Computed values

Crystal & Symmetry & measured & Functional & Remark & Result \\
\hline
K$_4$ZnFe$_2$GeO$_8$ & #1 & - & r²SCAN & - & largest atomic moment 3.51 μB; magnetisation 0.00 T; lead of parallel spins over the best other order -336 meV per magnetic atom \\
FeVO4 & Cc & FeVO4 (P-1): ordered moment 4.51 μB (for Fe, the largest of three sites, along the ellipse's major axis, at 2 K, by neutron diffraction) & r2SCAN+U & - & largest atomic moment 3.78 μB; magnetisation 0.00 T; lead of parallel spins over the best other order -19 meV per magnetic atom \\
LaCrS$_3$ & #63 & - & r²SCAN & - & largest atomic moment 2.76 μB; magnetisation 0.35 T; lead of parallel spins over the best other order 3.5 meV per magnetic atom \\
La$_2$MnVO$_6$ & #14 & - & HSE & - & largest atomic moment 4.15 μB; magnetisation 0.00 T; lead of parallel spins over the best other order -4 meV per magnetic atom \\
Fe$_{11}$Rh$_2$Pt$_3$ & #221 & - & r²SCAN & - & largest atomic moment 3.23 μB; magnetisation 2.07 T; size of the spin polarisation at Fermi level 60 %; lead of parallel spins over the best other order 110 meV per magnetic atom \\
EuTa$_2$B$_6$ & #71 & - & r²SCAN & - & largest atomic moment 6.68 μB; magnetisation 0.00 T; size of the spin polarisation at Fermi level 0.0 %; lead of parallel spins over the best other order -8 meV per magnetic atom \\
MnNi$_2$Be$_2$ & #123 & - & r²SCAN & the magnetic order is undecided & largest atomic moment 3.62 μB; magnetisation 0.00 T; size of the spin polarisation at Fermi level 0.0 % \\
SrMn$_3$O$_6$ & #146 & - & r²SCAN & the magnetic order is undecided & largest atomic moment 3.88 μB; magnetisation 0.09 T; lead of parallel spins over the best other order -66 meV per magnetic atom \\
Ag$_2$MnTeO$_6$ & #14 & - & GGA-PBE & - & largest atomic moment 2.58 μB; magnetisation 0.00 T; lead of parallel spins over the best other order -7.4 meV per magnetic atom \\
SrCrHO$_2$ & #152 & - & GGA-PBE & - & largest atomic moment 2.06 μB; magnetisation 0.00 T; lead of parallel spins over the best other order -166 meV per magnetic atom \\
cubic Cs$_2$NaFeF$_6$ & - & - & GGA-PBE & - & largest atomic moment 3.93 μB; magnetisation 0.00 T; lead of parallel spins over the best other order -1 meV per magnetic atom \\
Sr$_3$Fe$_2$O$_5$ & #71 & ordered moment 2.76 μB (for Fe, at 1.4 K, by neutron diffraction, on a powder) & r²SCAN & - & largest atomic moment 3.30 μB; magnetisation 0.00 T; lead of parallel spins over the best other order -121 meV per magnetic atom \\
FeOsO$_4$ & #12 & - & r2SCAN+U & - & largest atomic moment 3.87 μB; magnetisation 0.00 T; size of the spin polarisation at Fermi level 0.0 %; lead of parallel spins over the best other order -11 meV per magnetic atom \\
Fe2B2O5 & P-1 & - & r²SCAN & - & largest atomic moment 3.37 μB \\
MnTiI$_5$ & #2 & - & r2SCAN+U+rVV10 & the magnetic order is undecided & largest atomic moment 4.60 μB; magnetisation 0.28 T; lead of parallel spins over the best other order 0.0 meV per magnetic atom \\
Fe2As & P21/c & Fe2As (Cu2Sb type, P4/nmm): ordered moment 1.28 μB (for Fe, site M(I)) & r²SCAN & - & largest atomic moment 2.89 μB; magnetisation 0.00 T; size of the spin polarisation at Fermi level 0.0 %; lead of parallel spins over the best other order -20 meV per magnetic atom \\